DFT results

compound; symmetry; method; result; lab value
Ba2TiMoS6; P-3m1; PBEsol; "crystal density 4.660 g/cm³; average nearest-neighbor distance 2.604 Å; lattice parameter a 6.704 Å; c-axis lattice parameter 5.593 Å; mean distance between the molybdenum site and the 6 closest atoms 2.416 Å"; -
Hg2Zn3S4Se; R3m; PBEsol; "crystal density 6.005 g/cm³; average nearest-neighbor distance 2.372 Å; lattice parameter a 3.959 Å; c-axis lattice parameter 49.17 Å; mean distance between the mercury site and the 4 closest atoms 2.528 Å"; -
α-Sr2CrO4; -; PBEsol; "crystal density 5.489 g/cm³; average nearest-neighbor distance 2.072 Å; lattice parameter a 3.751 Å; c-axis lattice parameter 12.52 Å; mean distance between the chromium site and the 6 closest atoms 1.906 Å"; a = 3.819, c = 12.505 Å (powder XRD)
HfAg; P4/nmm; r2SCAN; "crystal density 12.31 g/cm³; average nearest-neighbor distance 2.880 Å; lattice parameter a 3.424 Å; c-axis lattice parameter 6.591 Å; mean distance between the hafnium site and the 12 closest atoms 3.103 Å"; -
CSi3O8; C2/m; PBEsol; "crystal density 4.064 g/cm³; average nearest-neighbor distance 1.656 Å; lattice parameter a 8.515 Å; unit-cell parameter b 5.124 Å; c-axis lattice parameter 4.203 Å; β (conventional cell) 91.78 °"; -
MgGe2SnTe5; P3m1; rev-vdW-DF2; "crystal density 6.001 g/cm³; average nearest-neighbor distance 2.935 Å; lattice parameter a 4.258 Å; c-axis lattice parameter 16.33 Å; mean distance between the magnesium site and the 3 closest atoms 2.836 Å"; -
ordered Ni2Si0.25Ge0.75; P-6m2; PBE; "crystal density 8.442 g/cm³; average nearest-neighbor distance 2.377 Å; lattice parameter a 4.001 Å; c-axis lattice parameter 10.15 Å; average first-shell bond length around the Ni site 2.581 Å"; -
ordered Ga0.5Al0.5P; R3m; PBEsol; "crystal density 3.246 g/cm³; average nearest-neighbor distance 2.361 Å; lattice parameter a 3.857 Å; c-axis lattice parameter 18.90 Å; mean distance between the gallium site and the 4 closest atoms 2.361 Å"; -
Sb2AsPO8; C2; PBE; "crystal density 4.038 g/cm³; average nearest-neighbor distance 1.718 Å; lattice parameter a 8.097 Å; unit-cell parameter b 5.879 Å; c-axis lattice parameter 8.287 Å; β (conventional cell) 95.52 °"; -
ordered GaP0.5Sb0.5; P3m1; PBEsol; "crystal density 5.023 g/cm³; average nearest-neighbor distance 2.434 Å; lattice parameter a 4.068 Å; c-axis lattice parameter 6.739 Å; mean distance between the gallium site and the 4 closest atoms 2.507 Å"; -
Fe3TeO6; R3; PBEsol; "crystal density 5.989 g/cm³; average nearest-neighbor distance 1.982 Å; lattice parameter a 5.220 Å; c-axis lattice parameter 13.79 Å; mean distance between the iron site and the 6 closest atoms 2.054 Å"; -
TiC; P63/mmc; PBE; "crystal density 4.098 g/cm³; average nearest-neighbor distance 2.087 Å; lattice parameter a 3.614 Å; c-axis lattice parameter 4.289 Å; shortest Ti–X distance (X any atom) 2.087 Å"; "a = 3.06 Å (hexagonal martensite, deformation-induced martensite); TiC (face centered cubic, Fm-3m): density 4.92 g/cm³"
ZrTaPdZn; P4mm; PBEsol; "crystal density 10.89 g/cm³; average nearest-neighbor distance 2.785 Å; lattice parameter a 3.383 Å; c-axis lattice parameter 5.916 Å; mean distance between the palladium site and the 14 closest atoms 2.999 Å"; -
CuScSe2; I-42d; PBE; "crystal density 4.466 g/cm³; average nearest-neighbor distance 2.496 Å; lattice parameter a 5.770 Å; c-axis lattice parameter 11.90 Å; mean distance between the scandium site and the 4 closest atoms 2.588 Å"; CuScSe2 (trigonal, P-3): density 5.39 g/cm³ (X-ray)
NaSe2NbO7; Cmcm; r²SCAN+D3(BJ); "crystal density 4.274 g/cm³; average nearest-neighbor distance 1.811 Å; lattice parameter a 10.85 Å; unit-cell parameter b 7.585 Å; c-axis lattice parameter 7.283 Å; mean distance between the sodium site and the 4 closest atoms 2.393 Å"; -
Fe2Co3Pt3; Pmmm; PBE; "crystal density 13.83 g/cm³; average nearest-neighbor distance 2.594 Å; lattice parameter a 3.716 Å; unit-cell parameter b 3.777 Å; c-axis lattice parameter 7.476 Å; mean distance between the platinum site and the 12 closest atoms 2.661 Å"; -
rock-salt NaBr; Fm-3m; PBEsol; "crystal density 3.302 g/cm³; average nearest-neighbor distance 2.958 Å; lattice parameter a 5.915 Å; mean distance between the bromine site and the 6 closest atoms 2.958 Å"; density 3.2 g/cm³ (NaCl structure), a = 5.977 Å (NaCl structure, 299 K)
Al2S3; Cc; PBE; "crystal density 2.215 g/cm³; average nearest-neighbor distance 2.238 Å; lattice parameter a 11.43 Å; unit-cell parameter b 6.540 Å; c-axis lattice parameter 7.067 Å; β (conventional cell) 121.6 °"; Al2S3 (wurtzite, P63mc): density 2.55 g/cm³
fcc Ag; -; PBEsol; "crystal density 10.78 g/cm³; average nearest-neighbor distance 2.865 Å; lattice parameter a 4.051 Å; shortest Ag–X distance (X any atom) 2.865 Å"; density 10.5 g/cm³ (cubic close-packed), a = 4.08 Å (cubic, 300 K)
Ta2ZrC3; Immm; r2SCAN; "crystal density 11.57 g/cm³; average nearest-neighbor distance 2.247 Å; lattice parameter a 3.206 Å; unit-cell parameter b 4.545 Å; c-axis lattice parameter 9.634 Å; mean distance between the zirconium site and the 6 closest atoms 2.298 Å"; -
ordered Mg0.2Cd0.8O; R3m; PBE; "crystal density 5.730 g/cm³; average nearest-neighbor distance 2.154 Å; lattice parameter a 3.547 Å; c-axis lattice parameter 44.21 Å; mean distance between the cadmium site and the 4 closest atoms 2.214 Å"; -
rhombohedral GeSe; R3m; LDA; "crystal density 5.889 g/cm³; average nearest-neighbor distance 2.648 Å; lattice parameter a 3.892 Å; c-axis lattice parameter 9.779 Å; mean distance between the selenium site and the 3 closest atoms 2.648 Å"; "c = 10.01 Å (powder XRD); GeSe (Pnma): density 5.6 g/cm³"
Mg6TeS2Se3; C2; PBEsol; "crystal density 3.069 g/cm³; average nearest-neighbor distance 2.509 Å; lattice parameter a 13.23 Å; unit-cell parameter b 5.907 Å; c-axis lattice parameter 8.386 Å; β (conventional cell) 108.4 °"; -
A15 V3Sb; -; PBE; "crystal density 7.601 g/cm³; average nearest-neighbor distance 2.539 Å; lattice parameter a 4.932 Å; mean distance between the antimony site and the 12 closest atoms 2.757 Å"; a = 4.941 Å (A15)
Fe5Co4Mn; P4/mmm; PBE; "crystal density 8.268 g/cm³; average nearest-neighbor distance 2.455 Å; lattice parameter a 2.837 Å; c-axis lattice parameter 14.22 Å; mean distance between the manganese site and the 8 closest atoms 2.451 Å"; -
PbZnSeTe; P3m1; LDA; "crystal density 6.537 g/cm³; average nearest-neighbor distance 2.632 Å; lattice parameter a 4.062 Å; c-axis lattice parameter 8.517 Å; mean distance between the zinc site and the 4 closest atoms 2.500 Å"; -
TiTaAl2; P3m1; PBE; "crystal density 6.842 g/cm³; average nearest-neighbor distance 2.834 Å; lattice parameter a 2.940 Å; c-axis lattice parameter 27.50 Å; mean distance between the tantalum site and the 12 closest atoms 2.911 Å"; -
ScGe2TaO6; Amm2; r2SCAN; "crystal density 5.770 g/cm³; average nearest-neighbor distance 1.917 Å; lattice parameter a 7.919 Å; unit-cell parameter b 5.844 Å; c-axis lattice parameter 5.810 Å; mean distance between the germanium site and the 3 closest atoms 2.013 Å"; -
LaB5P; P4mm; PBE; "crystal density 4.312 g/cm³; average nearest-neighbor distance 1.889 Å; lattice parameter a 4.194 Å; c-axis lattice parameter 4.903 Å; mean distance between the lanthanum site and the 24 closest atoms 3.287 Å"; -
chalcopyrite MgSiP2; I-42d; PBEsol; "crystal density 2.292 g/cm³; average nearest-neighbor distance 2.322 Å; lattice parameter a 5.735 Å; c-axis lattice parameter 10.08 Å; mean distance between the phosphorus site and the 4 closest atoms 2.395 Å"; density 2.3 g/cm³ (chalcopyrite, 298 K, X-ray), a = 5.72, c = 10.11 Å
CoPt2Si6; I4/mmm; PBE; "crystal density 7.568 g/cm³; average nearest-neighbor distance 2.415 Å; lattice parameter a 3.919 Å; c-axis lattice parameter 17.65 Å; mean distance between the platinum site and the 8 closest atoms 2.504 Å"; -
Pt3Cu3Al2; R-3m; PBEsol; "crystal density 12.89 g/cm³; average nearest-neighbor distance 2.528 Å; lattice parameter a 4.154 Å; c-axis lattice parameter 21.46 Å; mean distance between the platinum site and the 14 closest atoms 2.757 Å"; -